First-principles data

[r²SCAN+U] orthorhombic Na2VF4 (Cmmm): volume = 13.9 Å^3/atom
[r2SCAN meta-GGA] monoclinic Tl3ScF6 (P2_1/c): net magnetic moment μ = 0.00 Bohr magnetons per atom
[r2SCAN meta-GGA] orthorhombic CaCuO2 (Cmcm): density ρ = 4.52 g/cc, decomposition energy ΔEd (compound minus competing phases) = 18 meV atom⁻¹, E_coh = 4.91 eV per atom
[r2SCAN meta-GGA] RuIr2B2 (P63/mmc): net magnetic moment μ = 0.00 Bohr magnetons per atom
[r²SCAN+rVV10] tetragonal Tl4CuTe3 (I4/mcm): E_f = -0.09 eV per atom; vs experimental value: formation enthalpy -203.8 kJ/mol (298 K, EMF)
[GGA-PBE] triclinic Ba2Lu2O4Te (P-1): volume = 22.4 Å^3/atom
[GGA-PBE] tetragonal Co3Cl (I4/mmm): volume = 16.2 Å^3/atom
[rev-vdW-DF2] orthorhombic Na2PtSe2 (Cmc2_1): volume = 22.6 Å^3/atom
[GGA-PBE] Tm3Mg (Fm-3m): density ρ = 7.79 g/cc, DOS at the Fermi level = 1.21 per eV per atom
[r²SCAN+rVV10] monoclinic MoCl4 (P2/m): E_f = -1.13 eV per atom; vs experimental value: MoCl4 (phase not stated): formation enthalpy -477 kJ/mol (298 K)
[HSE06+D3] KAuSe (Cmcm): volume = 27.3 Å^3/atom; vs experimental value: volume 29.27 Å³/atom (diffraction)
[r2SCAN meta-GGA] Na2SnO3 (C2/m): net magnetic moment μ = 0.00 Bohr magnetons per atom
[r²SCAN+U] trigonal RbFeMo2O8 (P-3m1): density ρ = 3.63 g/cc, decomposition energy ΔEd (compound minus competing phases) = -9 meV atom⁻¹
[r2SCAN meta-GGA] monoclinic Zn3VSiN5 (P2_1): density ρ = 5.20 g/cc, decomposition energy ΔEd (compound minus competing phases) = 39 meV atom⁻¹, E_coh = 4.47 eV per atom
[r²SCAN+U] monoclinic VWCl5 (Cm): volume = 24.4 Å^3/atom
[r2SCAN meta-GGA] ScMn3FeIr5 (I41md): density ρ = 14.31 g/cc, decomposition energy ΔEd (compound minus competing phases) = 91 meV atom⁻¹, DOS at the Fermi level = 0.58 per eV per atom
[r2SCAN meta-GGA] monoclinic Co2V3O10 (C2/m): density ρ = 5.25 g/cc, E_coh = 5.49 eV per atom
[r²SCAN, under hydrostatic pressure] MgCoNi (Imma): bulk modulus under hydrostatic pressure = 127 GPa
[r2SCAN meta-GGA] monoclinic CaMgU2O8 (C2/m): compression modulus = 123 GPa
[r2SCAN meta-GGA] Sm3MnPO3Te (P4/nmm) (remark: 4f moments left out): maximum on-site magnetic moment = 3.65 μB, magnetisation μ0M = 0.00 T, energy by which FM order is favored over the best competing order = -499 meV per magnetic atom
[PBEsol+U+V] O3-NaCrO2 (R-3m), element: Cr: average linear-response Hubbard U = 6.27 eV, linear-response inter-site V averaged over the ligands = 0.95 eV, d-state share of the valence band edge calculated with PBEsol+U+V = 19 %
[r2SCAN meta-GGA] rhombohedral YCu3S3 (R-3): E_f = -1.01 eV per atom
[GGA-PBE] orthorhombic EuMgZn (Pnma): maximum on-site magnetic moment = 6.84 μB, magnetisation μ0M = 1.11 T, absolute DOS spin polarization at EF = 45 %, energy by which FM order is favored over the best competing order = 5 meV per magnetic atom
[GGA-PBE] orthorhombic BaCrSe2 (Pnma): density ρ = 4.99 g/cc, decomposition energy ΔEd (compound minus competing phases) = 81 meV atom⁻¹, E_coh = 3.99 eV per atom
[G0W0@r²SCAN, before the exciton] InWO3F3 (R3): calculated G₀W₀ quasiparticle gap (excitonic effects neglected) = 6.55 eV
[r2SCAN meta-GGA] monoclinic NaLaS4 (C2): density ρ = 3.34 g/cc, decomposition energy ΔEd (compound minus competing phases) = 41 meV atom⁻¹, E_coh = 4.19 eV per atom
[r2SCAN meta-GGA] cubic Sc8Ru5Si3 (Pm-3m): net magnetic moment μ = 0.00 Bohr magnetons per atom
[GGA-PBE] BeHfO3 (R-3c): density ρ = 7.32 g/cc, decomposition energy ΔEd (compound minus competing phases) = 113 meV atom⁻¹, E_coh = 6.96 eV per atom
[GGA-PBE] tetragonal CeCoSi (P4/nmm), spin-unpolarized: volume = 18.0 Å^3/atom
[r²SCANh] triclinic Lu4Hf3O12 (P-1): net magnetic moment μ = 0.00 Bohr magnetons per atom
[r2SCAN meta-GGA] orthorhombic RbPbBi (C222_1): volume = 40.7 Å^3/atom
[r²SCAN+rVV10] Ag5PTe4 (Cmc21): net magnetic moment μ = 0.00 Bohr magnetons per atom